DFT results

chalcopyrite AgGaS2, B dopant on a Ga site, 12.5% B by r²SCAN => theoretical largest eigenvalue gap in the neighborhood of the Fermi level 1.739 eV, theoretical E_gap (HOMO-LUMO) 1.739 eV [experiment: undoped AgGaS2 (I-42d): band gap 2.62 eV (298 K)]
MgCdSTe (P3m1) by HSE => theoretical largest eigenvalue gap in the neighborhood of the Fermi level 1.313 eV, theoretical E_gap (HOMO-LUMO) 1.313 eV
cubic SnS2 (Fd-3m, cubic), Mg dopant on a Sn site, 6.25% Mg by r²SCAN => theoretical largest eigenvalue gap in the neighborhood of the Fermi level 1.304 eV, theoretical E_gap (HOMO-LUMO) 0.000 eV [experiment: undoped SnS2 (P-3m1): band gap 2.2 eV (298 K, direct)]
Ga6AlP5As2 (P1), Si substituting for Ga (site 5 of 6), 1 in 12 by AM05 => theoretical largest eigenvalue gap in the neighborhood of the Fermi level 1.081 eV, theoretical E_gap (HOMO-LUMO) 0.000 eV
ZnTe (F-43m), C substituting for Zn, 1 in 16 by HSE => theoretical largest eigenvalue gap in the neighborhood of the Fermi level 1.862 eV, theoretical E_gap (HOMO-LUMO) 1.862 eV [experiment: undoped ZnTe (F-43m): band gap 2.3 eV (300 K)]
monoclinic Hg2Zn2S3Se (Cm, monoclinic), Br dopant on a Se site, 1 in 4 by GGA-PBEsol => theoretical largest eigenvalue gap in the neighborhood of the Fermi level 0.277 eV, theoretical E_gap (HOMO-LUMO) 0.000 eV
triclinic Re2SSe3 (P-1, triclinic) by RS-DDH => theoretical largest eigenvalue gap in the neighborhood of the Fermi level 1.500 eV, theoretical E_gap (HOMO-LUMO) 1.500 eV
In7AlAs8 (Pmm2), neutral Al-on-In antisite (site 2 of 5), 32-atom cell by revPBE0 => theoretical largest eigenvalue gap in the neighborhood of the Fermi level 1.258 eV, theoretical E_gap (HOMO-LUMO) 1.258 eV
Mo2S2SeTe (P3m1) by HSE06@PBE => theoretical largest eigenvalue gap in the neighborhood of the Fermi level 1.009 eV, theoretical E_gap (HOMO-LUMO) 1.009 eV
trigonal Ga7AlTe3Se5 (P3m1, trigonal), Cl dopant on a Se site (site 2 of 5), 1 in 15 by DD-r²SCANH (remark: doubtful) => theoretical largest eigenvalue gap in the neighborhood of the Fermi level 0.714 eV, net spin magnetic moment per cell 1 μ_B
tetragonal Cs2OsO2Cl4 (I4/mmm, tetragonal) by GGA-PBEsol => theoretical largest eigenvalue gap in the neighborhood of the Fermi level 1.548 eV, theoretical E_gap (HOMO-LUMO) 1.548 eV
rhombohedral AgAlS2 (R-3m, rhombohedral), Cu dopant on an Ag site, 25% Cu by revM06 => theoretical largest eigenvalue gap in the neighborhood of the Fermi level 4.072 eV, theoretical E_gap (HOMO-LUMO) 4.072 eV [experiment: undoped AgAlS2 (chalcopyrite, I-42d): band gap 3.13 eV]
monoclinic InGaN2 (Cc, monoclinic) by HSE => theoretical largest eigenvalue gap in the neighborhood of the Fermi level 1.629 eV, theoretical E_gap (HOMO-LUMO) 1.629 eV [experiment: In0.5Ga0.5N (alloy, wurtzite, P63mc): band gap 1.75 eV (film, 295 K, optical absorption)]
monoclinic InSc3O6 (Cm, monoclinic), Zn dopant on a Sc site (site 1 of 3), 16.7% Zn by HSEsol => theoretical largest eigenvalue gap in the neighborhood of the Fermi level 3.962 eV, theoretical E_gap (HOMO-LUMO) 0.523 eV, net spin magnetic moment per cell 1 μ_B, largest local spin magnetic moment μ_spin 0.249 μ_B
K2NiF4-type Ca2SiO4 (I4/mmm), Ti substituting for Si, 1 in 5 by HSE => theoretical largest eigenvalue gap in the neighborhood of the Fermi level 5.010 eV, theoretical E_gap (HOMO-LUMO) 5.010 eV
orthorhombic CuGeO3 (Pmma), Cd substituting for Ge, 1 in 6 by HSE (remark: not the ground state; doubtful) => theoretical largest eigenvalue gap in the neighborhood of the Fermi level 1.883 eV [experiment: undoped CuGeO3 (orthorhombic chain germanate, Pmma): band gap 3.5 eV (optical absorption)]
MnO2 (Fd-3m), neutral O vacancy, 24-atom cell by GAM (remark: not the ground state) => theoretical largest eigenvalue gap in the neighborhood of the Fermi level 0.777 eV, theoretical E_gap (HOMO-LUMO) 0.000 eV [experiment: undoped MnO2 (P42/mnm): band gap 0.26 eV (powder)]
orthorhombic Ca3SiO (Imma, orthorhombic), Cr dopant on a Ca site (11-fold site), 1 in 18 by revPBE0 (remark: doubtful) => theoretical largest eigenvalue gap in the neighborhood of the Fermi level 0.521 eV, theoretical E_gap (HOMO-LUMO) 0.521 eV [experiment: undoped Ca3SiO (Imma): band gap 0.87 eV (powder, diffuse reflectance)]
kusachiite (Bi2CuO4), Cl dopant on an O site, 1 in 16 by HISS (remark: not the ground state; doubtful) => theoretical largest eigenvalue gap in the neighborhood of the Fermi level 1.262 eV [experiment: undoped Bi2CuO4 (P4/ncc): band gap 1.75 eV]
monoclinic Sn2Ge3Si7 (Pm, monoclinic) by HSE => theoretical largest eigenvalue gap in the neighborhood of the Fermi level 0.911 eV, theoretical E_gap (HOMO-LUMO) 0.911 eV
monoclinic Sn3O4 (P2_1/c, monoclinic), Li dopant on a Sn site (3-fold site), 8.33% Li by HSE06+D3(BJ) => theoretical largest eigenvalue gap in the neighborhood of the Fermi level 1.915 eV, theoretical E_gap (HOMO-LUMO) 0.000 eV [experiment: Sn3O4 (P21/c): band gap 2.46 eV (powder, nanostructure, UV-vis diffuse reflectance)]
CaGeO3 perovskite (Pnma, orthorhombic), Zn dopant on a Ca site, 1 in 8 by HISS => theoretical largest eigenvalue gap in the neighborhood of the Fermi level 5.147 eV, theoretical E_gap (HOMO-LUMO) 5.147 eV
MgGa2SnN4 (Pm) by DSH => theoretical largest eigenvalue gap in the neighborhood of the Fermi level 2.639 eV, theoretical E_gap (HOMO-LUMO) 2.639 eV
double perovskite Cs2NaTbCl6, Br dopant on a Cl site, 1 in 18 by HSEsol (remark: doubtful) => theoretical largest eigenvalue gap in the neighborhood of the Fermi level 5.922 eV [experiment: Cs2NaTbCl6 (Fm-3m): optical gap 5.08 eV (nanostructure, UV-vis absorption)]
scheelite LiYF4, neutral antisite Li on the Y sublattice, 24-atom cell by PBEsol0 (remark: doubtful: the cell, or its vacuum, may be too small for this result) => theoretical largest eigenvalue gap in the neighborhood of the Fermi level 6.453 eV, theoretical E_gap (HOMO-LUMO) 3.457 eV [experiment: undoped LiYF4 (I41/a): band gap 10.48 eV]
rhombohedral BaTiO3 (R3m, rhombohedral), Pb dopant on a Ti site, 1 in 7 by HSE => theoretical largest eigenvalue gap in the neighborhood of the Fermi level 3.780 eV, theoretical E_gap (HOMO-LUMO) 3.780 eV [experiment: undoped BaTiO3 (tetragonal, P4mm): band gap 3.3 eV]
triclinic HfSn3S4Se4 (P1, triclinic), Br dopant on a S site (site 1 of 3), 1 in 12 by HSE06+D3(BJ) => theoretical largest eigenvalue gap in the neighborhood of the Fermi level 0.908 eV, theoretical E_gap (HOMO-LUMO) 0.000 eV
tetragonal AgBGeO4 (I-4, tetragonal) by r²SCAN => theoretical largest eigenvalue gap in the neighborhood of the Fermi level 2.165 eV, theoretical E_gap (HOMO-LUMO) 2.165 eV
monoclinic AlNbO4 by M05 => theoretical largest eigenvalue gap in the neighborhood of the Fermi level 6.158 eV, theoretical E_gap (HOMO-LUMO) 6.158 eV
trigonal GaAlAs2 (P3m1, trigonal), Pb dopant on a Ga site (site 1 of 3), 1 in 12 by HSE (remark: doubtful) => theoretical largest eigenvalue gap in the neighborhood of the Fermi level 0.438 eV, net spin magnetic moment per cell 0.001 μ_B, largest local spin magnetic moment μ_spin 0.000 μ_B
In3GaAl3P7 (Imm2) by HSE => theoretical largest eigenvalue gap in the neighborhood of the Fermi level 2.055 eV, theoretical E_gap (HOMO-LUMO) 2.055 eV
tetragonal GaAl3As4 (I-42m, tetragonal), Hg dopant on an Al site (site 1 of 2), 1 in 12 by HSE => theoretical largest eigenvalue gap in the neighborhood of the Fermi level 1.762 eV, theoretical E_gap (HOMO-LUMO) 0.000 eV [experiment: undoped Ga0.25Al0.75As (alloy, F-43m): band gap 2.0 eV (300 K, indirect, Schottky barrier photoresponse)]